Computed values

Formula & Space group & Case & Theory & Cell volume per atom [Å^3/atom] & lab value \\
\hline
GeO2 (germanium oxide) & Pna21 & - & DFT (r2SCAN) & 15.4 & GeO2 (P42/mnm): volume 9.26 Å³/atom (diffraction) \\
MgZnCd2Te4 & Pm & - & PET-OMAD-S (machine-learned potential) & 32.4 & - \\
CdPt5Sb & P4/mmm & - & PET-OMat-S (machine-learned potential) & 17.9 & - \\
Cs2AsBr5 & I4mm & - & DFT-PBEsol & 38.4 & - \\
Ti3MoAl4 & C2/m & - & DFT (r2SCAN) & 15.7 & - \\
LaInS2 & P63/mmc & - & hybrid DFT (HSE06) & 29.1 & - \\
Zr2PtPd & Cmmm & - & DFT (LDA) & 17.6 & - \\
AlBP2 & R3m & at 1.5 GPa & optB88-vdW & 16.3 & - \\
Al5N2P3 & R3m & -1.6% uniaxial strain along [11-20] & DFT (r2SCAN) & 16.0 & - \\
CsRbAg2Te2 & P-3m1 & - & SevenNet-0+D3(BJ) (machine-learned potential) & 34.8 & - \\
SiGe & P-3m1 & - & DFT (LDA) & 20.9 & - \\
PtAu5 & Cmmm & - & AM05 & 16.8 & - \\
L12 TiPd3 & - & +1.5% uniaxial strain along [111] & OFR2 & 14.6 & unstrained TiPd3 (Pm-3m): volume 13.94 Å³/atom (diffraction) \\
In5AlSb5As & P3m1 & - & rVV10 & 34.8 & - \\
Hf2AlN & R-3m & - & SevenNet-0 (machine-learned potential) & 15.9 & - \\
Ag2CdSiTe4 & I-42m & - & hybrid DFT (HSE06) & 31.7 & - \\
MgSe (magnesium selenide) & P42/mnm & - & PET-OMAD-S (machine-learned potential) & 27.3 & - \\
HfSeH2 & R-3m & - & rVV10 & 13.1 & - \\
In6BP4As3 & R3m & - & hybrid DFT (HSE06) & 24.8 & - \\
CuAgGa2S2Se2 & P1 & - & DFT-PBEsol & 21.1 & - \\
CaAuGe & P63/mmc & - & DFT (r2SCAN) & 22.2 & CaAuGe (Pnma): volume 20.76 Å³/atom (diffraction) \\
Ti3NiCu8 & P-3m1 & - & HSEsol & 12.5 & - \\
CaAl2B2O7 & R32 & at 2 GPa & DFT (r2SCAN) & 12.9 & - \\
Al3AsSb2 & P-3m1 & - & DFT (r2SCAN) & 21.7 & - \\